Simulation summary

cinnabar (HgS), -3% biaxial strain in (0001), no Poisson relaxation by PBE+D3(BJ) => mean electron effective mass 0.67 m_e; vs experimental value: unstrained HgS (β, F-43m): electron mass = 0.028 m_e
Mg4InNbO8 (I-4) by LDA (remark: doubtful: it includes the strain energy of another functional's geometry) => formation energy -2.64 eV/atom
rhombohedral HfSiO$_{4}$ (R$\bar{3}$m, No. 166) by PBE => lattice constant a 5.551 Å, lattice constant c 30.57 Å, density 3.305 g/cm³, mean distance to the nearest neighbour 1.748 Å; vs experimental value: HfSiO4 (hafnon, zircon type, I41/amd): density = 7 g/cm³
CsCoMo2O8 (P-1) by PBE+U => formation energy -1.96 eV/atom
orthorhombic LiMnF$_{4}$ (Pbcn, No. 60) by PBE+U => volume 11.1 Å³/atom
orthorhombic CrVSe$_{4}$ (Imma, No. 74), under 1 GPa pressure by PBE => density of states within about 0.4 eV of the Fermi level 0.674 states/eV per atom, spin polarisation near the Fermi level 61.92 %, largest spin moment on one atom 2.499 μB
cubic Ti (Fm$\bar{3}$m, No. 225) by rSCAN => volume 17.2 Å³/atom; vs experimental value: Ti (P63/mmc): volume = 17.66 Å³/atom (diffraction)
corundum-type In2O3 (R-3c) by r2SCAN => energy relative to the Pnma structure -203.6 meV/atom
Pb2ZrTiO6 (P4mm) by PBE => volume 14.4 Å³/atom
1T-TiSe$_{2}$ (P$\bar{3}$m1, No. 164), under 2 GPa pressure by PBE+D3(BJ) => resistivity times mean free path, ρλ (in the basal plane) 21.86 10⁻¹⁶ Ω m², resistivity times mean free path, ρλ (along c) 44.80 10⁻¹⁶ Ω m²
KLaRu2O6 (Amm2), +1.2% biaxial strain in the (001) plane by PBEsol => lattice constant a 7.442 Å, lattice constant b 3.256 Å, lattice constant c 10.02 Å, density 6.514 g/cm³, mean distance to the nearest neighbour 2.084 Å, shortest distance from Ru to its first shell of neighbours 1.860 Å
orthorhombic Cu2GeSe3 (Imm2), -1.5% biaxial strain in the (001) plane by PET-OMat-S (machine-learned potential) => volume 22.1 Å³/atom; vs experimental value: unstrained Cu2GeSe3 (Cc): volume = 21.48 Å³/atom (293 K, diffraction)
hexagonal CdSc$_{2}$SnO$_{6}$ (P$\bar{6}$m2, No. 187), using the CdIn$_{2}$SnO$_{6}$ cell parameters by r2SCAN => density of states within about 0.2 eV of the Fermi level 0.066 states/eV per atom
Re$_{3}$Te$_{2}$Se$_{2}$Br, sheet, in-plane ε$_{xx}$ = ε$_{yy}$ = +1.5% by PBEsol => electron affinity 5.02 eV
orthorhombic Pb$_{3}$C$_{2}$Ge (Imm2, No. 44) by optB88-vdW => volume 24.2 Å³/atom
monoclinic ZnSnO$_{3}$ (Cm, No. 8) by PBE => calculated smallest direct gap 0.358 eV; vs experimental value: ZnSnO3 (R-3): band gap = 3.7 eV (powder, optical absorption)
rhombohedral CuCo$_{3}$ (R$\bar{3}$m, No. 166) by PBE (remark: doubtful) => density of states within about 0.2 eV of the Fermi level 1.021 states/eV per atom, mean Fermi velocity 2.999 10⁵ m/s
orthorhombic Cu$_{2}$FeGeS$_{4}$ (Fmm2, No. 42) by mBJ => largest spin moment on one atom 3.338 μB; vs experimental value: Cu2FeGeS4 (I-42m): ordered moment = 3.5 μB (for Fe, 4.2 K, powder neutron diffraction)
MgNb2O6 (P-421m), +2.25% uniaxial strain along [110] by PBE => volume 12.0 Å³/atom; vs experimental value: unstrained MgNb2O6 (Pbcn): volume = 11.31 Å³/atom (diffraction)
orthorhombic MnFe$_{4}$Co$_{3}$ (Cmm2, No. 35), -0.75% equibiaxial strain in (001) by MACE-MPA-0 (machine-learned potential) => energy relative to the unstrained cell 1.360 meV/atom, mean in-plane stress, positive in tension -2.547 GPa
Ni2AgSn2 (P3m1) by SevenNet-l3i5 (machine-learned potential) => lowest optical phonon at the zone centre (negative if imaginary) 77.52 cm⁻¹
SnSeTe, sheet by PBE (remark: doubtful) => work function 5.33 eV
monoclinic Rb$_{2}$AuCuO$_{2}$ (C2/m, No. 12) by PBEsol (remark: doubtful) => mean electronic relative permittivity 4.166, long-wavelength refractive index (mean over directions) 2.041
trigonal ordered MgS$_{0.5}$Se$_{0.5}$ (P3m1, No. 156) by PET-MAD-S 1.6 (machine-learned potential) => elastic constant C44 15.65 GPa